Simulation summary

The (10-10) facet of InLaSr (P6_3/mmc) (9.7 Å thick layer) was studied in LDA, where its work function equals 3.40 eV. Within rMS-RPBEl, a substitutional antimony impurity at the tellurium site in Rb2TeCl2Br4 (I4/m) (1 in every 4 substituted) (remark: doubtful: it includes the strain energy of another functional's geometry) is found to have a substitutional energy of -0.40 eV. Al5In3P6Sb2 (Cm) was studied in r²SCAN+SOC, where its density of states N(E) averaged over approximately E_F ± 0.4 eV equals 0.077 states/eV per atom. Within PBEsol, the (10-10) facet of Ga4Sc3Ge2 (P-62m) (5.9 Å thick layer) is found to have a density of states N(E) averaged over approximately E_F ± 0.2 eV of 0.501 states/eV per atom. As substituting for Ni in NiB (Cmcm) (1 in 12) was studied in HSE06, where its substitutional energy equals 5.20 eV. Within PBEsol, a substitutional boron impurity at the carbon site (site 2 of 5) in MoTa2Zr2C5 (Imm2) (1 in every 15 substituted) (remark: doubtful: it relaxed to a cell whose proportions differ from the given one's by over 8%) is found to have a density of states N(E) averaged over approximately E_F ± 0.4 eV of 0.339 states/eV per atom. When undoped V2O5 (Pmmn) is measured, the optical gap is 2.31 eV (powder, diffuse reflectance). Ge substituting for O (site 5 of 5) in β-V2O5 (P21/m) (1 in 20) was studied in r²SCAN+D3(BJ), where its theoretical largest energy gap near the Fermi level equals 0.470 eV and its theoretical gap between the highest occupied and lowest unoccupied levels equals 0.223 eV. Co3Cu2 (R-3m) was studied in MACE-MPA-0 (machine-learned potential), where its elastic constant C44 equals 69.41 GPa, its Voigt-Reuss-Hill Poisson ratio ν_VRH equals 0.295, its aggregate compressional wave velocity V_P equals 5.695 km/s, its transverse sound velocity v_t of the polycrystalline aggregate equals 3.070 km/s and its θ_D^el equals 454.1 K. The (11-20) facet of Al2Pd4YCa (P-6m2) (8.6 Å thick layer) was studied in r²SCAN+D3(BJ), where its work function equals 3.75 eV. Tin on a lattice site in hcp metallic silver (1 in every 36 substituted) was studied in r²SCAN-L (remark: doubtful: it includes the strain energy of another functional's geometry), where its substitutional energy equals -0.14 eV. The (10-10) facet of AlZn2Pt4La (R-3m) (6.2 Å thick layer) was studied in r²SCAN, where its surface energy equals 1.49 J m-2. Within MS-B86bl, tungsten on a lattice site in 2H-elemental silicon (1 in every 36 substituted) is found to have a total spin moment m_s of the cell of 2 μ_B and a largest local magnetic moment (spin contribution) of 1.258 μ_B. A neutral Nb-on-Pt antisite in NbMo4Pt2Cu (P-4m2) (32-atom cell) was studied in PBEsol, where its density of states N(E) averaged over approximately E_F ± 0.4 eV equals 0.751 states/eV per atom. Within HSE06, the (11-20) facet of AlZnPS (R3m) (9.6 Å thick layer) is found to have an E_vac − E_CBM of 3.77 eV. As measured, SrHfO3 (cubic perovskite, Pm-3m) has a band gap of 6.1 eV. tetragonal strontium hafnium oxide was studied in HSEsol, where its theoretical largest energy gap near the Fermi level equals 5.695 eV and its theoretical gap between the highest occupied and lowest unoccupied levels equals 5.695 eV. Within PBEsol, the (11-20) facet of Zr2NaAsTe2 (R-3m) (4.0 Å thick layer) is found to have a surface energy of 0.70 J m-2. Within TASK, a neutral vacant gallium site in a sheet of GaRhSe3 (20-site supercell) is found to have an E_vac − E_CBM of 5.61 eV. Au substituting for Cu in MgYCu4 (F-43m) (1 in 16) was studied in rev-vdW-DF2 (remark: doubtful: it includes the strain energy of another functional's geometry), where its substitutional energy equals -0.68 eV. ordered BiI2.5Br0.5 (P1) was studied in SCAN+rVV10, where its mean atomic volume equals 41.9 A^3/atom. Within r²SCAN, a neutral vacant gold site (next to 8 Au, 1 Hf and 3 In) in InAu6Hf (C2/m) (32-site supercell) is found to have an average outward displacement of the defect's nearest neighbors of -0.068 Å and a largest host-atom relaxation distance of 0.181 Å. The (10-10) facet of Sn3CdSe4 (R-3m) (3.6 Å thick layer) was studied in r²SCAN (remark: doubtful: it includes the strain energy of another functional's geometry), where its surface energy equals 0.33 J m-2. The (010) facet of NbTa2AsP2 (Amm2) (14.9 Å thick layer) was studied in vdW-DF, where its work function equals 4.25 eV. Within HSE12s, the (100) facet of WNb2Si2 (P4/mbm) (13.1 Å thick layer) (remark: doubtful: it includes the strain energy of another functional's geometry) is found to have a surface energy of 2.68 J m-2. GaMn3Hf2 (P6_3/mmc) was studied in HSEsol, where its theoretical band gap equals 0.00 eV. A substitutional zinc impurity at the aluminum site (8-fold site) in Al3Pt4La (R-3m) (1 in every 21 substituted) was studied in PBEsol, where its density of states N(E) averaged over approximately E_F ± 0.4 eV equals 0.314 states/eV per atom. The (100) facet of AlPdMg4 (I422) (13.4 Å thick layer) was studied in r²SCAN+rVV10 (remark: doubtful: it includes the strain energy of another functional's geometry), where its surface energy equals 1.09 J m-2. Within PBEsol, Cu7Pt4Co (P2/m) is found to have a mean atomic volume of 12.7 A^3/atom. The (11-20) facet of ZnCsAs (P-6m2) (10.6 Å thick layer) was studied in vdW-DF3-opt1, where its valence band maximum below the vacuum level equals 3.37 eV. A substitutional zirconium impurity at the titanium site (13-fold site) in In3Ti9O2 (P-3m1) (1 in every 18 substituted) was studied in r²SCAN, where its substitutional energy equals 0.10 eV. AuPt5 (P4/mmm) was studied in PBEsol, where its density of states N(E) averaged over approximately E_F ± 0.4 eV equals 1.294 states/eV per atom. Within PBEsol, the (11-20) facet of V2Nb2CN3 (P3m1) (4.3 Å thick layer) is found to have a work function of 3.96 eV. CdIn2SiAs4 (I-42m) was studied in rSCAN, where its theoretical band gap equals 0.57 eV.